Simulation summary

We ran DFT (r2SCAN) on orthorhombic RhP2 [Pbca] and found that its cell volume per atom is 15 Å^3/atom. We ran hybrid DFT (HSE06) on MgSi10C10 [R3m] and found that its cell volume per atom is 10 Å^3/atom. We ran DFT (r2SCAN) on hexagonal Re2RuOs [P-6m2] and found that its cell volume per atom is 14 Å^3/atom. When orthorhombic MgCuSn [Pnma] is calculated with r²SCAN+rVV10, the cell volume per atom is 19 Å^3/atom. In experiments on MgCuSn (F-43m), the volume is 20.09 Å³/atom (diffraction).